First-principles data

Crystal, Space group, System, Theory, Remark, Result, experiment
HfMnGa, "I4mm, #107", -, HSE06 hybrid DFT, doubtful: it includes the strain energy of another functional's geometry, formation energy per atom 0.32 eV per atom, -
germanium(IV) sulfide, "Ibam, #72", -, DFT (PBEsol), -, calculated energy band gap 1.75 eV, GeS2 (phase not stated): band gap 3.4 eV
VMoPd8, "P4/m, #83", -, r2SCAN+rVV10, -, formation energy per atom -0.15 eV per atom, -
LaLuNi4Ga2, "P-6m2, #187", -, r2SCAN meta-GGA, -, volume per atom 16.8 Å3/atom, -
Hf10PdPt, "C2/m, #12", -, vdW-DF2, -, volume per atom 21.8 Å3/atom, -
LaHBrI, "P3m1, #156", -, vdW-DF-C09, -, calculated min. direct gap 3.083 eV, -
Mn2Ga2Se5, "P-3m1, #164", -, rVV10, not the ground state, unit cell dimension a 3.915 Å; lattice constant c 16.11 Å; density 5.001 g/cm^3; mean distance to the closest neighbouring atom 2.530 Å, -
C14H14N4O4, "P-1, #2", -, GAM, doubtful, electron effective mass 4.60 m_0, -
Rh2Co, C2/m, +1.5% uniaxial strain along [010], vdW-DF2, -, DOS within ~0.2 eV of E_F 1.544 states/eV per atom; spin polarization P close to the Fermi level 12.17 %; largest on-site spin moment 1.550 μ_B, -
LaMoN2, "R-3m, #166", -, MACE-MPA-0 (machine-learned potential), -, lowest zone-center optical phonon frequency (negative if imaginary) 99.87 1/cm, -
cobalt diselenide, "C2/m, #12", -, GAM, -, volume per atom 18.4 Å3/atom, CoSe2 (Pa-3): volume 16.76 Å³/atom (diffraction)
Mg4PdAg2, "R-3m, #166", -, BEEF-vdW, -, DOS within ~0.2 eV of E_F 0.372 states/eV per atom, -
InCuBi2O2S2, "P-4m2, #115", -, DFT-LDA, -, formation energy per atom -0.67 eV per atom, -
CaReF6, "R-3m, #166", -, AM05, doubtful: it includes the strain energy of another functional's geometry, formation energy per atom -2.52 eV per atom, -
stannite Ag2CoSnS4, -, -, HSE06 hybrid DFT, -, largest on-site spin moment 2.534 μ_B, -
MoMn3Te4, P-43m, -, SOGGA, doubtful, DOS within ~0.2 eV of E_F 0.798 states/eV per atom; spin polarization P close to the Fermi level 31.23 %; largest on-site spin moment 3.269 μ_B, -
Rb2SrCdP2, "P-4m2, #115", -, DFT (PBEsol), -, volume per atom 30.6 Å3/atom, -
MgAu2SnS4, "I-42m, #121", -, PET-OMAD-S (machine-learned potential), without LO-TO splitting, highest-frequency Γ mode without LO–TO splitting 321 1/cm, -
Tl2FeSe2, Ibam, -, r2SCAN meta-GGA, not the ground state, net magnetization 0.80 Bohr magnetons per atom, -
FeMoO4Cl, "P4/nmm, #129", -, PBEsol+DMFT, -, maximum dynamically screened moment of a d shell in the paramagnetic state 4.660 μ_B; largest instantaneous d-electron local moment 4.694 μ_B, -
Be8HfNb3, Fmmm, -, HISS, -, calculated energy band gap 0.00 eV, -
Cs2FeH4, "I4/mmm, #139", -, r2SCAN meta-GGA, -, net magnetization 0.29 Bohr magnetons per atom, -
ditungsten boride, "I4/mcm, #140", pressure: 3 GPa, HSE06 hybrid DFT, -, calculated energy band gap 0.00 eV, "W2B (I4/mcm) at ambient pressure: band gap 0 eV (a metal, no gap)"
SrCu2O3, "Pmmn, #59", +0.8% biaxial strain parallel to (010), DFT (PBEsol), -, unit cell dimension a 3.953 Å; b-axis lattice constant 11.38 Å; lattice constant c 3.527 Å; density 5.498 g/cm^3; mean distance to the closest neighbouring atom 2.001 Å; d_min(O–first shell) 1.879 Å, -
chalcopyrite ZnSiAs2, I-42d, +2.4% uniaxial strain along [001], r2SCAN meta-GGA, -, volume per atom 21.7 Å3/atom, -
AgSbH6, "P4/mmm, #123", "P4/mmm-type order, 67% pairs of dissimilar atoms", r2SCAN meta-GGA, -, density 3.782 g/cm^3; mean distance to the closest neighbouring atom 1.845 Å, -
Li6AsP, "P-6m2, #187", -, DFT (PBEsol), -, formation energy per atom -0.71 eV per atom, -
HfTiCoIn, "P4mm, #99", -, r2SCAN meta-GGA, -, net magnetization 0.36 Bohr magnetons per atom, -
Na2MnF6, "P-31m, #162", FM, DFT-LDA, -, calculated energy band gap 2.21 eV, -
Li2O, Pnma, +1.5% biaxial strain in the (100) plane, DFT-LDA, -, calculated min. direct gap 5.458 eV, -
Li2AgF3, "P-3m1, #164", pressure: 6 GPa, HSE06+BSE, -, binding energy E_bind of the lowest momentum-direct exciton 1.751 eV; lowest bright exciton energy 3.488 eV, -
Cs2RuCl5Br, "I4mm, #107", -, PET-OMat-S (machine-learned potential), -, C44 6.82 GPa; Voigt-Reuss-Hill Poisson ratio ν_VRH 0.263; polycrystalline longitudinal sound velocity 2.189 km s⁻¹; polycrystalline shear wave velocity 1.241 km s⁻¹; elastic Debye temperature θ_D 127.8 K, -